Computed values

We ran PBEsol on CuSr2O2Br in R-3m, rhombohedral and found that its static dielectric constant κ is 7.8.
We ran PBEsol on VNbO5 in Pm (remark: doubtful) and found that its electron effective mass is 1.00 m_0.
We ran PBE on Ta2LuScO8 in P2, monoclinic (uniaxial strain ∥ [001]: -1.5%) and found that its unit cell dimension a is 4.969 angstrom, its b is 5.809 angstrom, its lattice constant c is 5.137 angstrom, its volumetric mass density is 7.954 g/cm^3, its average nearest-neighbor distance ⟨d_NN⟩ is 1.974 angstrom and its shortest O–neighbor distance in the first coordination shell is 1.902 angstrom.
When tantalum(V) oxide in Cm, monoclinic (shear strain of +4.5% between the [100] and [010] directions) is calculated with PBEsol, the calculated minimum vertical band gap is 3.100 eV. In the lab, unstrained Ta2O5 (Amm2) shows a band gap of 4.0 eV (powder, diffuse reflectance).